{"compound": "triclinic C18H16N4O2", "space_group": "No. 2", "system": "pressure: 6 GPa", "method": "MACE-MPA-0+D3(BJ) (machine-learned potential)", "remark": "doubtful: it relaxed to a cell whose proportions differ from the given one's by over 8%", "cell volume per atom [A^3/atom]": 7.8, "lab value": "C18H16N4O2 (P-1) at ambient pressure: volume = 9.82 Å³/atom (293 K, diffraction)"}
{"compound": "orthorhombic O5 Pd1 Ra1 Sr2", "space_group": "No. 71", "method": "r2SCAN", "cell volume per atom [A^3/atom]": 15.7}
{"compound": "tetragonal Al2 La1 Lu1 O6", "space_group": "No. 123", "method": "PET-OMAD-S (machine-learned potential)", "cell volume per atom [A^3/atom]": 10.4}
{"compound": "tetragonal ordered BaMg0.5Hg0.5As2", "space_group": "No. 119", "method": "r2SCAN", "cell volume per atom [A^3/atom]": 27.0}
{"compound": "tetragonal Al7 P1 Sb6", "space_group": "No. 119", "method": "r2SCAN", "cell volume per atom [A^3/atom]": 28.1}
{"compound": "hexagonal Pd2 Si1", "space_group": "No. 189", "system": "+1.5% [11-20] uniaxial strain", "method": "PBEsol", "cell volume per atom [A^3/atom]": 13.9, "lab value": "unstrained Pd2 Si1 (P-62m): volume = 13.94 Å³/atom (diffraction)"}
{"compound": "triclinic Sr2 Te3", "space_group": "No. 2", "method": "optB88-vdW", "cell volume per atom [A^3/atom]": 37.8}
{"compound": "rhombohedral P1 Se2 Sn2", "space_group": "No. 166", "system": "-0.8% [11-20] uniaxial strain", "method": "rev-vdW-DF2", "cell volume per atom [A^3/atom]": 24.5}